Simulation summary

S3 Ti1 (space group P2₁/m, no. 11) | HSE06+D3 | volume: 18.4 Å³/atom; vs experimental value: volume 18.12 Å³/atom (293 K, diffraction)
SnF4 (space group I-43m) | DFT-LDA | volume: 12.2 Å³/atom; vs experimental value: SnF4 (I4/mmm): volume 13.01 Å³/atom (diffraction)